Calculated properties

[DD-r2SCANH+SOC] Mg3ZnSi2O8 (R-3m, rhombohedral): calculated smallest direct gap = 7.756 eV
[r²SCAN] LaCu2P2 (P-3m1, trigonal): resistivity at 300 K = 23 μΩ cm
[HSE] Cr2AlB (P63/mmc, hexagonal), +0.8% [11-20] uniaxial strain: density of states within about 0.2 eV of the Fermi level = 0.195 states/eV per atom, energy relative to the unstrained cell = -0.137 meV/atom, uniaxial stress, positive in tension = 0.392 GPa
[GGA-PBEsol] AcBr2I (Cmcm, orthorhombic), +1% [010] uniaxial strain: lowest optical phonon at the zone centre (negative if imaginary) = 40.68 cm⁻¹, mean electronic relative permittivity = 4.904, long-wavelength refractive index (mean over directions) = 2.214
[CAM-B3LYP] NaCa2TaO5 (Immm, orthorhombic): elastic Debye temperature = 439.8 K
[N12] gamma-TeO2 (P212121), +1.5% shear strain between [010] and [001] (remark: without LO-TO splitting): highest zone-center phonon frequency = 804 cm⁻¹ [measured: TeO2 (P41212): highest zone-centre phonon = 786 cm⁻¹ (at 85 K, by Raman scattering, on a single crystal)]
[r²SCAN] W5AlN6 (P3m1, trigonal): density of states within about 0.4 eV of the Fermi level = 0.539 states/eV per atom
[GGA-PBEsol] Na2YBiTe3Se (Pm, monoclinic), (010) in-plane biaxial strain of +2%, no out-of-plane cell relaxation: calculated band gap = 1.5 eV
[GGA-PBEsol] ScGaAlN3 (Imm2, orthorhombic), -0.75% [010] uniaxial strain: longest distance from N to its first shell of neighbours = 2.192 Å, mean transverse strain = 0.208 %
[GGA-PBEsol] CsGaGeBrCl5 (P1, triclinic): mean electron effective mass = 1.09 electron masses
[LDA] Sr2GeI6 (R-3m, rhombohedral): hole mass (harmonic mean over directions) = 1.419 m_e
[PET-OMat-S (machine-learned potential)] CaPtSiGe2 (I4mm, tetragonal), +2.4% biaxial strain parallel to (110): energy relative to the unstrained cell = 7.536 meV/atom, mean in-plane stress, positive in tension = 2.552 GPa
[PET-MAD-S 1.6 (machine-learned potential)] In2Ga3AlAs6 (P3m1, trigonal): volume = 25 Å³ per atom
[r²SCAN] YCuAl5 (P4/mmm): density of states within about 0.2 eV of the Fermi level = 0.279 states/eV per atom
[optPBE-vdW] SrCaCd2 (Fm-3m): lowest optical phonon at the zone centre (negative if imaginary) = 62.28 cm⁻¹
[BEEF-vdW] MgScZn (P-62m, hexagonal): volume = 20 Å³ per atom
[GGA-PBEsol] silicon(IV) oxide (I-42d, tetragonal), +1% [110] uniaxial strain: volume = 15 Å³ per atom [measured: unstrained SiO2 (P3221): volume = 12.54 Å³/atom (diffraction)]
[GGA-PBEsol] SrAl2B2O7 (R32, rhombohedral): static dielectric constant = 6
[r²SCAN] CuRh2Al (Fm-3m, cubic): density = 9.493 g/cm³, mean distance to the nearest neighbour = 2.563 Å, lattice constant a = 5.919 Å, mean distance from the Cu site to its 8 nearest neighbours = 2.563 Å
[r²SCAN] InGaOSe2 (Cc, monoclinic) (remark: doubtful: it relaxed to a cell whose proportions differ from the given one's by over 8%): transverse speed of sound in a polycrystal = 1.375 km/s, elastic Debye temperature = 155.6 K
[PET-MAD-S 1.6 (machine-learned potential)] CdHg3Se2STe (Cm): shear modulus (Hill average) = 12.61 GPa, Young's modulus (Hill average) = 34.68 GPa, highest zone-centre vibration of the computed cell = 237.6 cm⁻¹, energy of mixing from CdHg3Se3Te and CdHg3S3Te in the R3m structure = 2.033 meV/atom, Poisson's ratio (Hill average) = 0.375, longitudinal speed of sound in a polycrystal = 2.972 km/s
[rVV10] SnTa2S4Se2 (C2/m, monoclinic): volume = 23 Å³ per atom
[HSE] PdPtGeSi (Pmc21, orthorhombic): density of states within about 0.2 eV of the Fermi level = 0.217 states/eV per atom
[PET-OMat-S (machine-learned potential)] Sr3YAl8 (P3m1, trigonal) (remark: without LO-TO splitting): highest zone-center phonon frequency = 299 cm⁻¹